When HfFe6Ge6 [P6/mmm] (spins ferromagnetic) is calculated with DFT (PBEsol), the atomic volume is 13 Å^3/atom. As measured, HfFe6Ge6 (P6/mmm) has a volume of 13.47 Å³/atom (diffraction).
When orthorhombic perovskite barium titanium oxide (ε_biax = -2.4% in the (001) plane) is calculated with PET-MAD-S 1.6 (machine-learned potential), the strain-induced change in total energy is 16.39 meV atom⁻¹ and the direction-averaged in-plane stress σip (positive for tension) is -8.834 GPa.
We ran DFT (PBEsol) on SnHfO4 [P2_12_12, #18] and found that its theoretical minimum direct band gap is 3.050 eV.
We ran PET-OMat-S (machine-learned potential) on NbAlCoNi [Pmmm] and found that its incompressibility is 176 GPa.
When V2Hf2CN3 [C2/m, #12] is calculated with r2SCAN meta-GGA, the atomic volume is 10 Å^3/atom.
When Al3AgLa [I4mm, #107] is calculated with DFT (PBE) (remark: without LO-TO splitting), the ω_max(Γ) is 323 cm-1.
We ran r2SCAN meta-GGA on Ti2NbTaSi4 [Pmmm, #47] (under 2.5 GPa pressure) and found that its cell parameter a is 3.552 Å, its b is 4.493 Å, its unit cell dimension c is 7.484 Å, its mass density is 6.701 g/cm³, its mean distance to the closest neighbouring atom is 2.562 Å and its ⟨d⟩ from the Ta site to its 12 NNs is 2.811 Å.
We ran r2SCAN meta-GGA on B1 niobium(IV) carbide and found that its density of states within about 0.2 eV of the Fermi energy is 0.351 states/eV per atom and its Fermi-surface average of vF is 8.440 10⁵ m/s.